formula & space group & system & measured & method & remark & result \\
\hline
Ti7GaN2 & Fm-3m & - & - & r²SCAN & - & theoretical E$_g$ 0.00 eV \\
CsZnSb & No. 187 & - & - & r²SCAN & - & mean phonon thermal conductivity κ$_{ph}$ at a temperature of 300 K 2.383 W/mK; κ$_L$ (⊥ c, 300 K) 2.914 W/mK; κ$_L$ along the c axis at 300 K 1.321 W/mK; average lattice thermal conductivity of the isotopically pure crystal at 300 K 2.423 W/mK \\
zinc-blende magnesium sulfide & - & - & MgS (Fm-3m): volume = 17.61 Å³/atom (diffraction) & PET-MAD-S 1.6 (machine-learned potential) & - & volume 22.7 A^3/atom \\
InGa$_3$P$_3$As & No. 160 & -1.5% biaxial strain in the (0001) plane, other dimensions held & - & HSE & - & theoretical direct band gap 1.263 eV; E$_{strained}$ − E$_{unstrained}$ 6.133 meV per atom; ⟨σ$_∥$⟩ (tension positive) -3.038 GPa \\
Ca$_2$Ag & No. 140 & - & - & HSE & - & theoretical E$_g$ 0.00 eV \\
HfO2 & Pca21 & -3% uniaxial strain along [001] & - & r²SCAN & - & longest O–neighbour distance in the first coordination sphere 2.210 Å; average lateral strain 0.656 % \\
CaMg$_2$H$_6$ & No. 123 & +2.4% biaxial strain in the (110) plane & - & LDA & - & min. optical phonon freq. at Γ (imag. as negative) 128.7 cm^-1; average ε$_∞$ 4.151; isotropically averaged refractive index n(λ → ∞) 2.037 \\
CsKNaLiTe$_2$ & No. 25 & - & - & HISS & doubtful: it includes the strain energy of another functional's geometry & formation energy referenced to the P4mm phases of CsKNa$_2$Te$_2$ and CsKLi$_2$Te$_2$ 19.91 meV per atom \\
bismuth oxyselenide & No. 139 & at 10 GPa & Bi2O2Se (I4/mmm) at ambient pressure: Poisson's ratio = 0.36, longitudinal speed of sound = 3541 m/s, transverse speed of sound = 1637 m/s & GGA-PBEsol & - & second-order elastic constant C$_{33}$ 192.7 GPa; second-order elastic constant C$_{44}$ 46.87 GPa; ν (Hill average) 0.318; aggregate compressional wave velocity V$_P$ 4.453 km s⁻¹; polycrystalline transverse sound velocity 2.300 km s⁻¹; Debye temperature from elastic wave velocities 300.4 K \\
Hf$_2$SnS$_4$TeSe & No. 8 & +1.12% shear strain between [100] and [010] & - & r2SCAN+D3(BJ) & - & electronic density of states near the Fermi level (within about 0.2 eV) 0.224 states/eV per atom; E$_{strained}$ − E$_{unstrained}$ 1.372 meV per atom; shear stress component 0.122 GPa \\
Y$_2$CoRu$_3$P$_4$ & No. 21 & - & - & HSE & - & electronic density of states near the Fermi level (within about 0.2 eV) 0.241 states/eV per atom \\
Al$_3$PAs$_2$ & No. 156 & at 3 GPa & - & r²SCAN & - & volume 21.3 A^3/atom \\
CuGeP$_2$ & No. 122 & -1% biaxial strain in the (001) plane & - & PET-OMat-S (machine-learned potential) & - & min. optical phonon freq. at Γ (imag. as negative) 95.37 cm^-1 \\
HfPtPd2 & I4/mmm & - & - & optB86b-vdW & - & electronic density of states near the Fermi level (within about 0.2 eV) 0.400 states/eV per atom; average Fermi velocity 4.608 10⁵ m/s \\
Zn$_3$Ag & No. 65 & - & - & GGA-PBEsol & - & electronic density of states near the Fermi level (within about 0.2 eV) 0.253 states/eV per atom; average Fermi velocity 10.76 10⁵ m/s \\
Sr2Co3O5 & Immm & - & - & PET-OMat-S (machine-learned potential) & doubtful: the cell is unstable against strain in DFT & Hill-averaged shear modulus G$_H$ 55.09 GPa; Young's modulus E in the Hill approximation 141.2 GPa; ν (Hill average) 0.282; aggregate compressional wave velocity V$_P$ 5.763 km s⁻¹; polycrystalline transverse sound velocity 3.176 km s⁻¹; Debye temperature from elastic wave velocities 446.6 K \\
HfTa$_2$Nb$_2$ & No. 2 & - & - & r²SCAN & - & electronic density of states near the Fermi level (within about 0.4 eV) 1.274 states/eV per atom; highest zone-center phonon frequency of the computed cell 182.9 cm^-1 \\
InGa$_2$AlO$_6$ & No. 148 & at 2.5 GPa & - & r²SCAN & - & theoretical E$_g$ 3.44 eV \\
In2Ga2BAs5 & I-4m2 & - & - & TASK & - & theoretical E$_g$ 0.53 eV \\
LiIBr2 & P63/mmc & - & - & SevenNet-l3i5 (machine-learned potential) & - & volume 30.8 A^3/atom \\
D019 WCo3 & P63/mmc & +3% biaxial strain in the (10-10) plane, other dimensions held & - & r²SCAN & - & net spin moment 0.50 μB per atom \\
Ta$_3$ZrW$_2$ & No. 123 & +3% uniaxial strain along [001] & - & EAM (force field) & without LO-TO splitting & maximum zone-center phonon frequency (no LO-TO splitting) 181 cm^-1 \\
TaNb & Fd-3m & - & - & LDA & - & electronic density of states near the Fermi level (within about 0.2 eV) 1.336 states/eV per atom; average Fermi velocity 5.671 10⁵ m/s \\
GaAl$_5$Sb$_6$ & No. 21 & - & - & GGA-PBEsol & without LO-TO splitting & maximum zone-center phonon frequency (no LO-TO splitting) 333 cm^-1 \\
InAlTe$_3$ & No. 12 & - & - & r2SCAN+D3(BJ) & - & volume 33.5 A^3/atom \\
Ba$_2$Cu$_3$ & No. 166 & - & - & r²SCAN & - & ρ$_{calc}$ 5.384 g/cm³; average nearest-neighbor distance 2.994 Å; lattice parameter a 4.438 Å; c-axis length 25.24 Å; Cu-site bond distance averaged over the first neighbor shell 2.922 Å \\
MgPb$_2$SnTe$_4$ & No. 12 & - & - & r²SCAN & - & harmonic average of the effective mass of holes over crystal directions 0.150 m0 \\
LiFeF$_4$ & No. 65 & +1.6% uniaxial strain along [100] & - & r2SCANh & - & volume 10.8 A^3/atom \\
Na$_2$BeGeSe$_2$S$_2$ & No. 5 & - & - & LDA & - & volume 21.0 A^3/atom \\
MgZrN$_2$ & No. 141 & -3% biaxial strain in the (001) plane, other dimensions held & - & AM05 & - & E$_{strained}$ − E$_{unstrained}$ 38.93 meV per atom; ⟨σ$_∥$⟩ (tension positive) -19.69 GPa \\
MgSc$_3$Co$_2$ & No. 123 & - & - & GGA-PBEsol & - & volume 17.4 A^3/atom \\
Lu2Y2GaN5 & R-3m & - & - & r²SCAN & - & harmonic average of the effective mass of holes over crystal directions 0.495 m0 \\